First-principles data

Q: What does hybrid DFT (HSE06) give for K4SSe [P4/mmm]?
A: The computed band gap E_g is 3.12 eV.

Q: What does hybrid DFT (HSE06) give for cubic boron monoarsenide [F-43m, No. 216] (ε_biax = -1% in the (110) plane)?
A: The computed band gap E_g is 1.73 eV.
Experiment gives unstrained BAs (cubic (zinc blende), F-43m) a band gap of 1.82 eV (single crystal, 300 K, UV-visible absorption).

Q: What does DFT (PBEsol) give for Al2BN3 [Cc, No. 9]?
A: The lowest ω_opt(Γ) (< 0 if imaginary) is 244.1 cm-1, the average electronic part of the relative permittivity is 4.873 and the isotropically averaged refractive index n(λ → ∞) is 2.208.

Task: estimate the CHGNet 0.3.0 (machine-learned potential) result for AlBN2 [Pmc21] (-0.5% biaxial strain in the (001) plane).
Answer: average volume per atom 8.1 Å^3/atom

Q: What does DFT (r2SCAN) give for the calcium rhodium oxide CaRh2O6 [P-31m, No. 162] (remark: doubtful)?
A: The elastic constant C44 is 38.22 GPa, the Poisson's ratio from the Hill-averaged bulk and shear moduli is 0.376, the longitudinal acoustic velocity (polycrystalline average) is 5.477 km/s, the aggregate shear-wave velocity V_S is 2.445 km/s and the Debye temperature from elastic constants is 352.7 K.

Task: estimate the DFT (PBEsol) result for Ag2Lu2SSe3 [Cm, No. 8] (at 2 GPa) (remark: without LO-TO splitting).
Answer: highest phonon wavenumber at q = 0 (without LO–TO splitting) 292 cm-1

Task: estimate the DFT (PBEsol) result for Ti3InB [Pm-3m].
Answer: Poisson's ratio from the Hill-averaged bulk and shear moduli 0.204, longitudinal acoustic velocity (polycrystalline average) 6.864 km/s, aggregate shear-wave velocity V_S 4.184 km/s and Debye temperature from elastic constants 549.0 K

Q: What does PET-OMAD-S (machine-learned potential) give for cubic barium difluoride [Fm-3m, No. 225] (initial symmetry C2/m)?
A: The average volume per atom is 19.4 Å^3/atom.
Experimentally, it has a volume of 19.86 Å³/atom (diffraction).